Computed values

| formula | space group | lab value | theory | V/N [Å³ per atom] |
|---|---|---|---|---|
| CdSbS2Br | C2/m | volume 24.56 Å³/atom (293 K, diffraction) | PET-MAD-S 1.6 (machine-learned potential) | 25.3 |
| Li4RhH4 | I4/m | volume 9.18 Å³/atom (diffraction) | GGA-PBE | 9.0 |